Computed values

Calculations on monoclinic MgFe3O4 (P2/m, no. 10) (double counting: following, bands: pbesol, kelvin: 600) with PBEsol+DMFT at 600 K yield a relative DMFT spectral weight of the magnetic ions at the poorer gap edge (taken as 0 for no gap or a gap set by a wide band) of 0.00 %.

Calculations on monoclinic Ti3As2O9 (P2_1, no. 4) (no spin) with r2SCAN+U+rVV10 yield an atomic volume of 12.8 Å³/atom.

Calculations on monoclinic Ba2GeO3 (P2_1/c, no. 14) with DFT-r2SCAN yield an atomic volume of 19.9 Å³/atom.

Calculations on monoclinic Sc2Pd5Bi3 (Cm, no. 8) with r2SCAN+rVV10 yield a crystal density of 10.21 g/cm³, a decomposition energy (negative if stable) of 126 meV atom⁻¹, a crystal binding energy relative to isolated atoms of 4.40 eV/atom and a DOS(EF) of 0.47 per eV per atom.

Calculations on cubic LiHfPtAl (F-43m, no. 216) with HSEsol yield an enthalpy of formation of -1.01 eV/atom.

Calculations on Be6C2O3 (R-3c) with DFT-HSE06 yield a theoretical min. direct gap of 3.53 eV.

Calculations on orthorhombic HfZr2Ta2Al2Si (Cmcm, no. 63) with DFT-r2SCAN yield an enthalpy of formation of -0.56 eV/atom.

Calculations on orthorhombic LaFe3O6 (Pna2_1, no. 33) with r2SCAN+U+rVV10 yield an enthalpy of formation of -2.23 eV/atom.

Calculations on monoclinic Nb5TcO15 (Cc, no. 9) with DFT-r2SCAN yield an enthalpy of formation of -2.65 eV/atom.

Calculations on a monoclinic TiVPd2Si2(1 1 -2) slab (P2_1/m, no. 11) with DFT-r2SCAN yield an E_vac − EF of 4.59 eV.

Calculations on monoclinic Na3BiO4 (P2/c, no. 13) with DFT-HSE06 yield a theoretical min. direct gap of 2.72 eV. In experiments on it, the band gap is 2.61 eV (monoclinic, powder).

With DFT-r2SCAN, we obtain for hexagonal Cu3ZrO5 (P6_3/mmc, no. 194) an enthalpy of formation of -1.43 eV/atom.

Calculations on NiAs-type chromium(II) selenide with DFT-r2SCAN yield an enthalpy of formation of -0.69 eV/atom.

With r2SCAN+rVV10, we obtain for orthorhombic tetraphosphorus nonaoxide (Pnma, no. 62) an enthalpy of formation of -2.05 eV/atom.

With DFT-r2SCAN, we obtain for monoclinic Ti2FeCoSi (Cm, no. 8) an atomic volume of 13.1 Å³/atom.

With r2SCAN+rVV10, we obtain for orthorhombic CuAlSnF7 (P2_12_12_1, no. 19) a crystal density of 4.28 g/cm³, a decomposition energy (negative if stable) of 129 meV atom⁻¹ and a crystal binding energy relative to isolated atoms of 4.54 eV/atom.

With r2SCAN+U, we obtain for hexagonal CuFeRh2O5 (P-6m2, no. 187) a modulus of rigidity (G) of 56 GPa and an elastic modulus (E) of 154 GPa.

Calculations on hexagonal NiBe2 (P6_3/mmc, no. 194) with DFT-r2SCAN yield a crystal density of 5.14 g/cm³, a decomposition energy (negative if stable) of 32 meV atom⁻¹, a crystal binding energy relative to isolated atoms of 4.40 eV/atom and a DOS(EF) of 0.34 per eV per atom.

Calculations on orthorhombic BaSrTiF6 (Imm2, no. 44) with r2SCAN+U yield an atomic volume of 15.6 Å³/atom.

Calculations on HfAl3Si (Cmcm) with DFT-r2SCAN yield a crystal density of 5.49 g/cm³, a decomposition energy (negative if stable) of 45 meV atom⁻¹, a crystal binding energy relative to isolated atoms of 4.67 eV/atom and a DOS(EF) of 0.25 per eV per atom.

Calculations on hexagonal Mn6PtSi (P-6m2, no. 187) with DFT-r2SCAN yield a modulus of rigidity (G) of 61 GPa and an elastic modulus (E) of 151 GPa.

Calculations on Ca3TiO5 (C2/m) (no spin) with DFT-r2SCAN yield a theoretical energy band gap of 0.09 eV.

Calculations on VMoSiO5 (C2/c) with r2SCAN+U yield a crystal density of 4.48 g/cm³.

Calculations on trigonal Mg2Ga2O3 (P-3m1, no. 164) with DFT-r2SCAN yield a crystal density of 4.73 g/cm³, a decomposition energy (negative if stable) of 79 meV atom⁻¹, a crystal binding energy relative to isolated atoms of 4.65 eV/atom and a DOS(EF) of 0.07 per eV per atom.